First-principles data

PBEsol run on KNaO2Zn in C2/c, no. 15, (010) face, 9.6 Å thick layer finished: surface energy = 0.67 J m-2
rev-vdW-DF2 run on Pd2S3Se in P2_1, no. 4, (100) face, 5.8 Å thick layer finished: valence band maximum below the vacuum level = 5.42 eV
mBEEF run on SSeSn in C2/c, no. 15, two-dimensional (2D) nanosheet, layer count 2 finished: valence band maximum below the vacuum level = 6.82 eV
r2SCAN run on plumboselite (O5Pb3Se), two-dimensional (2D) nanosheet, layer count 2 finished: valence band maximum below the vacuum level = 5.55 eV
PBEsol run on sillimanite (Al2O5Si) in Pnma, no. 62, As substituting for Si (AsSi), 1 of 4 replaced (remark: doubtful: the cell isn't fully relaxed) finished: theoretical largest energy gap near the Fermi level = 2.075 eV, theoretical energy separation between the highest filled and lowest empty states = 0.053 eV; vs measured: undoped Al2O5Si (Pnma): band gap 9.1 eV (single crystal, XPS valence edge plus core-level electron energy loss onset)
rVV10 run on HfSe8Ta2Ti in Cm, no. 8 finished: mean atomic volume = 23.4 Å³/atom
r2SCAN run on rock-salt InP in Fm-3m, Y substituting for In, 1 in 16 (remark: doubtful) finished: substitution energy = -2.97 eV
HSE06 run on N3NbTa2 in P6_3/mmc, no. 194, Ti substituting for Ta (TiTa), 1 of 16 replaced finished: density of electronic states g(E) within roughly 0.4 eV on either side of the Fermi level = 0.208 states/eV per atom
HSE12s run on CrMnTiV in P4mm, no. 99, (110) face, 4.1 Å thick layer finished: WF = 4.16 eV
PBEsol run on AlAs7Ga7Sb in R3m, no. 160, neutral antisite Ga on the As sublattice (GaAs) (site 5 of 7), 48-site supercell, all Δμ = 0 relative to the elemental phases finished: formation enthalpy = 1.89 eV
r2SCAN+rVV10 run on BaFeIO6 in P312, no. 149, (11-20) face, 5.2 Å thick layer (remark: not the ground state) finished: net magnetic moment μ = 0.33 μB per atom
PBEsol run on MnPbSc in P4/nmm, no. 129 finished: net magnetic moment μ = 0.77 μB per atom
r2SCAN run on In2Pd3S2 in R-3m, no. 166, neutral vacant S site (VS), 28 atoms per supercell finished: density of electronic states g(E) within roughly 0.4 eV on either side of the Fermi level = 0.433 states/eV per atom
PBEsol run on CN4Nb3Ti2 in P-6m2, no. 187, neutral vacant Nb site (VNb) (site 2 of 2), 40-site supercell, all Δμ = 0 relative to the elemental phases finished: formation enthalpy = 3.84 eV
r2SCAN run on CaMgAsO4F in C2/c, Na substituting for Ca, 1 in 4 finished: substitution energy = 5.81 eV
r2SCAN run on Ga2NiPtSr in Cmme, no. 67 finished: lattice constant a = 6.122 angstrom, cell length b = 6.126 angstrom, lattice constant c = 10.00 angstrom
HSE12s run on Cu4LaSi4Y in Cmmm, no. 65 finished: bulk modulus B = 109 GPa
PBEsol run on La2RuSi in R3m, no. 160, (11-20) face, 10.4 Å thick layer finished: surface energy = 1.06 J m-2
rev-vdW-DF2 run on CrSiTe3 in R-3, no. 148, two-dimensional (2D) nanosheet, number of layers: 1 finished: electron affinity = 4.70 eV
LDA run on Cl6IRb in R-3m, no. 166 finished: conduction-band effective mass = 0.31 mₑ
HSEsol run on NiCu3Al3 in R3m, (11-20) surface, 5.4 Å film finished: density of electronic states g(E) within roughly 0.2 eV on either side of the Fermi level = 0.306 states/eV per atom
PBEsol run on LaZnPS in R-3m, neutral Zn vacancy, 32-atom cell, from the pure elements (remark: doubtful) finished: formation enthalpy = 2.30 eV
r2SCAN run on AlCoCu2 in C2/m, no. 12, (010) face, 5.4 Å thick layer finished: density of electronic states g(E) within roughly 0.2 eV on either side of the Fermi level = 0.452 states/eV per atom, highest spin magnetic moment among all atomic sites = 1.834 Bohr magnetons
r2SCAN+SOC run on Nb5WC3 in P3m1 finished: density of electronic states g(E) within roughly 0.4 eV on either side of the Fermi level = 0.387 states/eV per atom
r2SCAN run on Ca2AgAuAs2 in P-6m2 finished: mean atomic volume = 22.4 Å³/atom
HSE06 run on As7GaIn7Sb in Cm, no. 8 finished: theoretical largest energy gap near the Fermi level = 0.360 eV, theoretical energy separation between the highest filled and lowest empty states = 0.360 eV
GW (G0W0@r2SCAN) run on O4SnZn2 in Cmmm, no. 65 finished: theoretical direct band gap = 2.502 eV
r2SCAN run on MgRh4Sb2Y in R-3m, no. 166 finished: mean atomic volume = 17.4 Å³/atom
LDA run on BaFe2Se4 in I4/m, no. 87, (100) face, 11.5 Å thick layer (remark: doubtful) finished: WF = 5.06 eV
HSE06 run on GeSiZr4 in P4/mcc, no. 124, (101) face, 4.1 Å thick layer finished: theoretical band gap = 0.00 eV
HSE12s run on InGa5TeSe5 in Cm finished: theoretical band gap = 1.63 eV
BEEF-vdW run on MoTe8Ti2W in Pmm2, no. 25 finished: density of electronic states g(E) within roughly 0.4 eV on either side of the Fermi level = 0.741 states/eV per atom